Ca2Bi2Se5 (space group P-3m1) was studied in the study of doping limits (r2SCAN+rVV10, against HSE06's band edges), where its n-type doping limit below the conduction-band bottom equals 0.30 eV, its p-type doping limit above the valence-band top equals 0.34 eV and its higher doping limit equals 0.34 eV.
Within HSE, MoSiO₅ (space group C2/c) is found to have a computed least direct gap of 3.78 eV, a computed band gap with spin-orbit coupling of 3.70 eV, a density of 3.85 g/cm³ and an energy above competing phases of 214 meV/atom.
A Nb dopant on a W site (NbW) in ordered W₀.₂₅Mo₀.₇₅Se₂ (space group P6̄m2) was studied in a hydrogen-like model (on r2SCAN+rVV10's band mass) (remark: a hydrogen-like estimate), where its defect's acceptor level, above the valence-band top equals 0.09 eV and its defect's deepest level, from the nearer band edge equals 0.09 eV.
Within r²SCAN, matlockite-type barium hydride chloride is found to have a volume of 23.4 Å³ per atom. Experimentally, BaHCl (P4/nmm) has a volume of 23.29 Å³/atom (diffraction).
Within HSE, ordered Zr₀.₇₅Ti₀.₂₅O₂ (space group P1̄) is found to have a net magnetic moment of 0.00 μB per atom.
Within r²SCAN, the C interstitial (Cᵢ) in columbite-type magnesium metavanadate (remark: with the framework broken) is found to have a binding energy of one added C atom of -0.48 eV.
Within r2SCAN+U, Co₂SiP₄O₁₄ (space group C2/c) is found to have a largest atomic moment of 2.60 μB, a magnetisation of 0.00 T and a lead of parallel spins over the best other order of -1 meV per magnetic atom.
BaBi2O4 (space group C2/m) was studied in r²SCAN, where its density equals 6.83 g/cm³.